Calculated properties

crystal; space group; system; measured; theory; calculated electronic band gap [eV]
MgGeTe3; Pm; +2.4% biaxial strain in the (001) plane; -; PBE0; 1.36
strontium zirconium titanium oxide Sr₂ZrTiO₆; I4/m; -0.75% biaxial strain in the (001) plane; -; optB88-vdW; 2.65
Ge1 O4 Si1; P2₁; on the lattice of SnSiO4; -; DFT (PBE); 3.80
lithium calcium silicate; I4̄2m; -; -; DFT (PBEsol); 5.33
GaAl3N4; P-4m2; at 10 GPa; GaAl3N4 (alloy, P63mc): band gap 5.2 eV (film, doped, 295 K, photoluminescence); HSE06@PBE; 4.56
39R-silicon carbide; -; +1.5% uniaxial strain along [0001]; unstrained SiC (phase not stated): band gap 3.0 eV (298 K); DFT (PBEsol); 1.68
hafnium tungsten molybdenum nitride HfWMo₂N₄; P2/m; +1.5% biaxial strain in the (100) plane; -; DFT (r2SCAN); 0.00
As1 In2 P1; P4̄m2; -2% uniaxial strain along [001]; -; DFT-LDA; 0.00